Calculated properties

Bi3Li2NaS6 (C2/m)
functional: DFT (PBEsol)
V/N: 21.7 Å³ per atom

CdMgTe2 (P3m1), (0001) biaxial strain, ε∥ = +1.5%, ε⊥ = 0
functional: DFT (PBEsol)
⟨dNN⟩: 2.823 Å
shortest Mg nearest-neighbour distance: 2.818 Å
maximum first-shell Mg–neighbour separation r_max: 2.820 Å

Rb2Se (Fm-3m), at the lattice parameters of Rb2S
functional: DFT (PBE)
lowest optical phonon frequency at Γ (imaginary shown as negative): 87.08 cm⁻¹

GaLuO4Sr (I4mm)
functional: DFT (PBE)
ρ: 7.448 g cm⁻³
⟨dNN⟩: 2.062 Å
a-axis length: 3.818 Å
c: 12.12 Å
average Lu-site bond length (9 nearest neighbors): 2.535 Å

CrCuSeTe (P3m1), +1.6% uniaxial strain along [0001]
functional: DFT (PBEsol)
a-axis length: 3.856 Å
c: 5.827 Å
ρ: 7.127 g cm⁻³
⟨dNN⟩: 2.629 Å
shortest Te nearest-neighbour distance: 2.710 Å
maximum first-shell Te–neighbour separation r_max: 2.717 Å

AsIn4PSb2 (Aem2)
functional: SevenNet-0 (machine-learned potential)
heat of formation: -0.15 eV per atom

As2Ga3P (P3m1)
functional: hybrid DFT (HSE06)
theoretical Eg: 1.43 eV

O2Ti (P3_221)
functional: PBEsol0
theoretical min. direct gap: 5.870 eV
expt.: O2Ti (anatase, I41/amd): smallest direct gap 3.5 eV

O6Si2Ti (C222), biaxial ε∥ = -3%, (001) plane
functional: DFT (PBE)
energy difference ΔE with respect to the unstrained lattice: 10.21 meV per atom
average in-plane stress (tensile positive): -3.248 GPa

In3Al3P3Sb2As (Aem2)
functional: DFT (r2SCAN)
ρ: 4.457 g cm⁻³
⟨dNN⟩: 2.502 Å
a-axis length: 12.82 Å
b: 8.341 Å
c: 11.66 Å

O6RuSr2Ti (I4/m), uniaxial [001] strain of -1.5%
functional: DFT (PBE)
electronic density of states near the Fermi level (within about 0.2 eV): 0.261 states/eV per atom
spin polarisation in the vicinity of the Fermi level: -58.61 %
largest atomic spin magnetic moment: 1.273 Bohr magnetons

HfO4V (R-3m)
functional: TPSS
remark: doubtful: it includes the strain energy of another functional's geometry
heat of formation: -2.78 eV per atom

Sn2SSe3 (P3m1), on the lattice of Pt2SSe3
functional: PBE+D3(BJ)
⟨dNN⟩: 2.601 Å
average Sn-site bond length (6 nearest neighbors): 2.609 Å

GaIn2N3 (I-4m2)
functional: DFT (PBEsol)
modulus of rigidity (Hill average): 64.95 GPa
VRH Young's modulus: 170.2 GPa
elastic tensor component C11: 257.2 GPa
elastic tensor component C12: 62.54 GPa
elastic tensor component C13: 125.0 GPa
elastic tensor component C33: 202.8 GPa

zinc-blende AsGa (F-43m)
functional: vdW-DF-cx
remark: without LO-TO splitting
highest phonon wavenumber at q = 0 (without LO–TO splitting): 262 cm⁻¹
expt.: highest zone-centre phonon 269 cm⁻¹ (far-infrared ellipsometry)

Al2O6SiZn (P-3m1), P = 4.5 GPa
functional: r²SCAN+D4
electron band mass: 0.44 m_e

AgPd3 (I4/mmm)
functional: DFT (PBE)
remark: without LO-TO splitting
highest phonon wavenumber at q = 0 (without LO–TO splitting): 199 cm⁻¹

InN3Sc2 (Immm)
functional: DFT (PBEsol)
ρ: 5.853 g cm⁻³
⟨dNN⟩: 2.225 Å

ZrSSe (Imma)
functional: DFT (PBE)
ρ: 4.421 g cm⁻³
⟨dNN⟩: 2.619 Å
a-axis length: 7.465 Å
b: 7.667 Å
c: 10.62 Å
average Zr-site bond length (6 nearest neighbors): 2.642 Å

HfZrCN (P3m1), +2.4% uniaxial strain along [1-100]
functional: DFT (PBE)
V/N: 12.6 Å³ per atom

WVS4 (Cmmm)
functional: DFT (PBE)
V/N: 18.1 Å³ per atom

SrHgPBr (Pmm2), -2% uniaxial strain along [010]
functional: PBE+D3(BJ)
energy difference ΔE with respect to the unstrained lattice: 1.649 meV per atom
σ (uniaxial, tension positive): -0.882 GPa

GeSi3O8 (P321), P321 order with 12% unlike pairs
functional: DFT (PBEsol)
V/N: 16.4 Å³ per atom

AsNb2P3Ta2 (C2), uniaxial [010] strain of -2%
functional: DFT (PBEsol)
theoretical Eg: 0.00 eV

NbO6Pb2Sn (I4/m)
functional: DFT (r2SCAN)
remark: doubtful: two programs disagree under PBEsol
electronic density of states near the Fermi level (within about 0.2 eV): 0.565 states/eV per atom

HfV2N3 (P-3m1)
functional: DFT (PBEsol)
electronic density of states near the Fermi level (within about 0.2 eV): 0.700 states/eV per atom

Al2GaIn2N5 (R3m)
functional: PBE+D3
hole effective mass mh* harmonically averaged over directions: 0.449 m_e

MgO4Zn3 (P-4m2), uniaxial [110] strain of +1.5%
functional: MACE-MPA-0 (machine-learned potential)
lowest optical phonon frequency at Γ (imaginary shown as negative): 103.0 cm⁻¹

δ′-NbN (P63/mmc), +3% biaxial strain in the (0001) plane
functional: DFT (PBEsol)
electronic density of states near the Fermi level (within about 0.2 eV): 0.262 states/eV per atom
average vF: 4.824 10⁵ m/s
energy difference ΔE with respect to the unstrained lattice: 40.22 meV per atom
average in-plane stress (tensile positive): 19.67 GPa

CoNi3Si4 (Pm), +3% uniaxial strain along [010]
functional: DFT (PBE)
maximum first-shell Co–neighbour separation r_max: 2.360 Å
mean lateral strain ε_lat: -1.328 %

cubic RbCdF3 (Pm-3m), +1.5% shear strain between [001] and [110]
functional: DFT (PBEsol)
energy difference ΔE with respect to the unstrained lattice: 0.196 meV per atom
shearing stress: 0.247 GPa

GeMgO3 (R32)
functional: DFT (PBE)
remark: doubtful
hole effective mass mh* harmonically averaged over directions: 2.510 m_e